{"compound": "Ir3RhPt2", "space_group": "P3m1", "method": "DFT-LDA", "density of states within about 0.2 eV of the Fermi energy [states/eV per atom]": 1.584}
{"compound": "orthorhombic Co2IrW", "space_group": "No. 63", "system": "-1.6% isotropic strain within the (010) plane", "method": "DFT (PBEsol)", "density of states within about 0.2 eV of the Fermi energy [states/eV per atom]": 0.784, "DOS spin polarization near EF [%]": 1.53, "highest spin magnetic moment among all atomic sites [μB]": 0.237, "strain energy [meV atom⁻¹]": 13.58, "average in-plane stress (σxx + σyy)/2 (tensile > 0) [GPa]": -11.17}
{"compound": "monoclinic AgCuPt6Fe2", "space_group": "No. 8", "method": "DFT (r2SCAN)", "density of states within about 0.2 eV of the Fermi energy [states/eV per atom]": 0.554, "DOS spin polarization near EF [%]": -34.83, "highest spin magnetic moment among all atomic sites [μB]": 3.368}
{"compound": "tetragonal LuYP", "space_group": "No. 129", "method": "DFT (PBEsol)", "density of states within about 0.2 eV of the Fermi energy [states/eV per atom]": 0.671}
{"compound": "hexagonal Al2PtIrMg4", "space_group": "No. 187", "method": "optB88-vdW", "density of states within about 0.2 eV of the Fermi energy [states/eV per atom]": 0.440}
{"compound": "MnNi4", "space_group": "I4/m", "measured": "Ni0.8Mn0.2 (alloy): ordered moment = 0.98 μB (for Mn, 96 K, in 20 kOe field, neutron diffuse scattering)", "method": "hybrid DFT (HSE06)", "density of states within about 0.2 eV of the Fermi energy [states/eV per atom]": 0.324, "DOS spin polarization near EF [%]": -33.56, "highest spin magnetic moment among all atomic sites [μB]": 3.897}
{"compound": "L12 FePt3", "space_group": "Pm-3m", "system": "+0.8% biaxial strain in the (001) plane", "measured": "unstrained FePt3 (Cu3Au type, Pm-3m): ordered moment = 3.3 μB (for Fe, atomically ordered, neutron diffraction)", "method": "DFT (PBEsol)", "remark": "not the ground state", "density of states within about 0.2 eV of the Fermi energy [states/eV per atom]": 1.197, "mean magnitude of the group velocity on the Fermi surface [10⁵ m/s]": 3.030, "DOS spin polarization near EF [%]": -42.26, "highest spin magnetic moment among all atomic sites [μB]": 3.205, "strain energy [meV atom⁻¹]": 1.784, "average in-plane stress (σxx + σyy)/2 (tensile > 0) [GPa]": 2.491}
{"compound": "UPSe", "space_group": "P4/nmm", "measured": "ordered moment = 1.35 μB (for U, 4 K, neutron powder diffraction)", "method": "DFT (r2SCAN)", "density of states within about 0.2 eV of the Fermi energy [states/eV per atom]": 0.866, "DOS spin polarization near EF [%]": 84.91, "highest spin magnetic moment among all atomic sites [μB]": 2.418}